We ran HSEsol on RbLaS2 [R-3m] and found that its volume is 36.2 Å³/atom. Experimentally, it has a volume of 30.54 Å³/atom (293 K, diffraction).
When GaHf4Se8 [F-43m, #216] is calculated with PBE, the volume is 25.5 Å³/atom.
We ran PBE on CaYB8 [Cmmm] and found that its formation energy is -0.50 eV/atom.
When NO3Sr2Ta [I4mm, #107] is calculated with r2SCANh, the theoretical band gap is 2.57 eV.